DFT-PBEsol predicts that Ga2S2Se (Cc) has a lattice constant a of 11.30 Å, a lattice constant b of 6.557 Å, a lattice constant c of 7.046 Å, a density of 4.178 g/cm³, a mean distance to the nearest neighbour of 2.337 Å and a β of the conventional cell of 120.7 °.
DFT-PBEsol gives Hf2Ti3CN4 (R3m) a lattice constant a of 3.078 Å and a lattice constant c of 37.59 Å.
DFT-PBE predicts that rhenium at the osmium position (Re(Os)) in LiOsO3 (lithium osmate) (R-3c, #167) (substitution level 1/8) has a lattice constant a of 5.108 Å, a lattice constant c of 13.41 Å, a mean distance from the doped site to its 6 nearest neighbours of 1.925 Å and a change in volume per atom of -0.164 %.
DFT-r2SCAN gives wurtzite aluminum antimonide a lattice constant a of 4.358 Å, a lattice constant c of 7.184 Å, a density of 4.180 g/cm³, a mean distance to the nearest neighbour of 2.675 Å and a shortest distance between two atoms of 2.675 Å. In the lab, AlSb (zincblende, F-43m) shows a density of 4.22 g/cm³.
DFT-PBEsol predicts that tantalum at the tungsten position (Ta(W)) in Li2WO4 (lithium tungstate) (Fd-3m, #227) (substitution level 1/4) has a lattice constant a of 8.448 Å, a mean distance from the doped site to its 4 nearest neighbours of 1.861 Å and a change in volume per atom of 0.398 %.
DFT-PBEsol predicts that pyrite-type iron diselenide has a lattice constant a of 5.687 Å, a density of 7.721 g/cm³, a mean distance to the nearest neighbour of 2.356 Å and a shortest distance between two atoms of 2.356 Å. Experimentally, it has a = 5.776 Å (powder) and a density of 7.34 g/cm³ (dzharkenite, pyrite type, from X-ray cell).
DFT-PBE gives VO (vanadium monoxide) (I4/mmm, #139) a lattice constant a of 3.030 Å and a lattice constant c of 4.264 Å.
DFT-PBE gives rock-salt ScSb (Fm-3m) a lattice constant a of 5.877 Å, a density of 5.455 g/cm³, a mean distance to the nearest neighbour of 2.939 Å and a shortest distance between two atoms of 2.939 Å. Experimentally, it has a = 5.86 Å (rock-salt).
DFT-r2SCAN predicts that boron at the silicon position (B(Si)) in epsilon-iron monosilicide (substitution level 1/16) (remark: doubtful: the cells may be in different spin or electronic states, so their differences needn't come from the stated change) has a lattice constant a of 4.420 Å, a mean distance from the doped site to its 13 nearest neighbours of 2.490 Å and a change in volume per atom of 1.047 %.
DFT-PBEsol gives germanium at the phosphorus position (Ge(P)) (site 1 of 5) in ordered In0.8Al0.2P (R3m, #160) (Ge doping level: 20%) a lattice constant a of 4.112 Å, a lattice constant c of 51.44 Å, a mean distance from the doped site to its 4 nearest neighbours of 2.580 Å and a change in volume per atom of 3.132 %.
DFT-PBEsol gives tantalum at the zirconium position (Ta(Zr)) in MgPbZr2S6 (Pm, #6) (substitution level 1/6) a lattice constant a of 4.380 Å, a lattice constant b of 9.877 Å, a lattice constant c of 6.199 Å, a mean distance from the doped site to its 5 nearest neighbours of 2.403 Å and a change in volume per atom of -1.095 %.
DFT-PBEsol gives niobium at the tantalum position (Nb(Ta)) in Ti2TaAl5 (P4/mmm, #123) (substitution level 1/4) a lattice constant a of 3.907 Å, a lattice constant c of 8.256 Å, a mean distance from the doped site to its 12 nearest neighbours of 2.812 Å and a change in volume per atom of -0.029 %.
DFT-PBEsol gives MnFeCo3Ni3 (R-3m, #166) a lattice constant a of 4.927 Å and a lattice constant c of 12.18 Å.
PBE+D3(BJ) predicts that BiSbSeTe2 (Cm, #8) has a lattice constant a of 7.349 Å, a lattice constant b of 4.244 Å, a lattice constant c of 10.11 Å, a density of 7.218 g/cm³, a mean distance to the nearest neighbour of 3.016 Å and a mean distance from Se to its 6 nearest neighbours of 3.039 Å.
DFT-PBE predicts that LaCuOTe (lanthanum copper oxytelluride) (P4/nmm, #129) has a lattice constant a of 4.189 Å, a lattice constant c of 9.430 Å, a density of 6.946 g/cm³, a mean distance to the nearest neighbour of 2.537 Å and a shortest distance between two atoms of 2.407 Å. As measured, LaCuOTe (P4/nmm) has a = 4.181, c = 9.342 Å (Rietveld refinement of powder diffraction).
DFT-PBEsol gives In2GaP3 (I-4m2, #119) a lattice constant a of 4.046 Å, a lattice constant c of 17.26 Å, a density of 4.612 g/cm³, a mean distance to the nearest neighbour of 2.460 Å and a shortest distance between two atoms of 2.396 Å.